DFT results

SrAlGe [P6̄m2, #187] by DFT-LDA → calculated band gap 0.00 eV; vs observed: band gap = 0 eV (a metal, no gap)
HfZr2TiN4 [Fmmm] by DFT (PBEsol) → cell parameter a 6.320 Å, cell length b 6.328 Å, c lattice constant 8.922 Å, volumetric mass density 8.654 g/cm3, mean NN distance 2.227 Å
TiMnSi₂ [P2₁, #4], -1% axial strain in the [001] direction by PET-OMat-S (machine-learned potential) → volume per atom 13.3 Å^3/atom
Ba₂HgB₂O₆ [R3̄m, #166], pressurized to 7.5 GPa by PBE0@PBE → calculated band gap 4.21 eV
ZrSnS₄, nanosheet by DFT-LDA (remark: doubtful: the gap is so narrow that the bands may be crossed or inverted) → calculated minimum vertical band gap 0.807 eV
WVO4 [P21/c], spins ferromagnetic by r2SCAN meta-GGA (remark: doubtful: it includes the strain energy of another functional's geometry) → enthalpy of formation -2.40 eV atom⁻¹
Pu2C3-type lutetium sesquicarbide by PET-OMat-S (machine-learned potential) → enthalpy of formation -0.32 eV atom⁻¹
hafnium ditelluride [P3̄m1, #164], +3.6% equibiaxial strain in (0001), other strain components zero by PBE+D3(BJ) → density of states within about 0.2 eV of the Fermi energy 0.229 states/eV per atom, Fermi velocity averaged over the Fermi surface 3.952 10⁵ m/s, E_strain 19.49 meV/atom, mean in-plane normal stress in the tension-positive convention 2.883 GPa
AlNbO4 [Cmmm], -1% biaxial strain in the (001) plane by GW (G0W0@PBEsol) → calculated minimum vertical band gap 3.055 eV
BaAg₂SnSe₄ [I222, #23] by PET-OMat-S (machine-learned potential) → enthalpy of formation -0.74 eV atom⁻¹
In₅GaP₆ [P31m, #157] by DFT (PBEsol) → compression modulus 69 GPa
ordered Ge₁.₅Si₁.₅N₄ [R3, #146] by DFT (PBEsol) → Voigt–Reuss–Hill shear modulus 121.1 GPa, VRH Young's modulus 308.8 GPa, elastic stiffness c11 423.5 GPa, elastic stiffness c12 144.8 GPa, elastic stiffness c13 114.3 GPa